Task: estimate the GGA-PBEsol result for Hf<sub>3</sub>C<sub>2</sub>N in C2/m, no. 12.
Answer: lowest zone-centre optic mode frequency (negative when imaginary) 122.3 cm⁻¹

Task: estimate the BLYP result for a neutral B interstitial in GaBSb2 in P-4m2 (32-atom cell).
Answer: total spin moment per cell 0.928 μ_B and maximum spin magnetic moment on a single atom 0.233 μ_B

Task: estimate the GGA-PBE result for PbZrO3 in P4mm.
Answer: ω<sub>max</sub>(Γ) of the simulation cell 774.2 cm⁻¹

Task: estimate the LDA result for rock-salt NbC in Fm-3m, no. 225.
Answer: density of states within about 0.2 eV of the Fermi energy 0.372 states/eV per atom and ⟨v<sub>F</sub>⟩ 7.987 10⁵ m/s

Task: estimate the WC result for Ba<sub>2</sub>CaF<sub>6</sub> in P-3m1, no. 164 (remark: doubtful).
Answer: harmonic mean of the directional hole effective masses 4.956 m0

Task: estimate the SevenNet-0 (machine-learned potential) result for the (010) CoNiGeSi surface in Pmc2<sub>1</sub>, no. 26 (film 17.5 angstroms in thickness).
Answer: surface energy 1.66 J m⁻²

Q: What does GGA-PBE give for Al12SbP3As8 in Cm?
A: The average distance between P and its 4 nearest neighbours is 2.407 Å and the average distance between Sb and its 4 nearest neighbours is 2.629 Å.

Task: estimate the PBE+U result for the (110) ordered Hf<sub>0.5</sub>Ti<sub>0.5</sub>O<sub>2</sub> surface in C2/m, no. 12 (film 7.2 angstroms in thickness).
Answer: ionization energy 7.27 eV

Task: estimate the optB86b-vdW result for a neutral Ge vacancy (site 4 of 5) in Sn2Si3Ge5 in Cm (30-atom cell).
Answer: calculated HOMO-LUMO energy gap ΔE<sub>HL</sub> 0.000 eV

Q: What does r²SCAN+D3(BJ) give for the Sn<sub>Zn</sub> defect in ordered Mg<sub>0.5</sub>Zn<sub>0.5</sub>O in P-4m2, no. 115 (1-in-8 replacement)?
A: The calculated largest energy gap near the Fermi level is 1.667 eV and the calculated HOMO-LUMO energy gap ΔE<sub>HL</sub> is 1.667 eV.
In the lab, Mg0.5Zn0.5O (alloy, P63mc) shows a band gap of 4.5 eV (film).

Q: What does GGA-PBEsol give for the (010) PtPdSi<sub>2</sub> surface in Pmc2<sub>1</sub>, no. 26 (film 12.0 angstroms in thickness)?
A: The surface energy is 2.25 J m⁻².

Q: What does WC give for the (001) Fe<sub>2</sub>CoPt surface in Cmcm, no. 63 (film 6.1 angstroms in thickness)?
A: The net magnetic moment μ is 2.10 μB per atom.

Task: estimate the PW91 result for the (11-20) ordered ZnS<sub>0.5</sub>Se<sub>0.5</sub> surface in R3m, no. 160 (film 5.8 angstroms in thickness) (remark: doubtful: it includes the strain energy of another functional's geometry).
Answer: surface energy 0.38 J m⁻²

Q: What does MACE-MPA-0 (machine-learned potential) give for HfSnS<sub>4</sub> in Pc, no. 7?
A: The bulk elastic modulus is 77 GPa.

Q: What does GGA-PBE give for ordered Mg<sub>1.5</sub>Zn<sub>0.5</sub>In in Amm2, no. 38?
A: The V/N is 22.4 Å3/atom.

Task: estimate the r²SCAN result for the (11-20) surface of rhombohedral LaAlO3 in R-3c (10.7 Å film).
Answer: E<sub>vac</sub> − E<sub>CBM</sub> 2.18 eV

Task: estimate the GGA-PBEsol result for Zn substituting for In in BiInO3 in R32 (12.5% Zn).
Answer: calculated largest energy gap near the Fermi level 1.738 eV and calculated HOMO-LUMO energy gap ΔE<sub>HL</sub> 0.000 eV

Task: estimate the GGA-PBE result for Sc substituting for Zr (site 2 of 2) in Zr3MoC4 in C2/m (16.7% Sc).
Answer: density of states within about 0.4 eV of the Fermi energy 0.296 states/eV per atom

Q: What does r²SCAN give for a neutral K vacancy in perovskite KMgF3 in Pm-3m (40-atom cell, from the pure elements)?
A: The defect formation energy is 7.34 eV.

Task: estimate the r²SCAN result for a neutral Al vacancy in MoAlB MAB phase in Cmcm (30-atom cell).
Answer: density of states within about 0.4 eV of the Fermi energy 0.229 states/eV per atom

Q: What does mBJ give for GeSSe in Pc, no. 7?
A: The calculated VBM–CBM gap is 2.12 eV.

Q: What does GGA-PBEsol give for the Ga<sub>Zn</sub> defect (site 3 of 5) in 15R-ZnS in R3m, no. 160 (dopant: Ga, 5%) (remark: doubtful: the moment doesn't fit the electron count, so bands are partly filled on this k-mesh)?
A: The total spin moment per cell is 0.703 μ_B and the maximum spin magnetic moment on a single atom is 0.189 μ_B.

Task: estimate the HSE result for a neutral Bi vacancy in a sheet of LaBiI6 (32-atom cell).
Answer: ionization energy 6.96 eV

Task: estimate the LAK result for a vanadium dopant on a Ti site in ordered Hf<sub>0.5</sub>Ti<sub>0.5</sub>B<sub>2</sub> in P6/mmm, no. 191 (1-in-4 replacement) (remark: doubtful: it includes the strain energy of another functional's geometry).
Answer: substitution energy 1.17 eV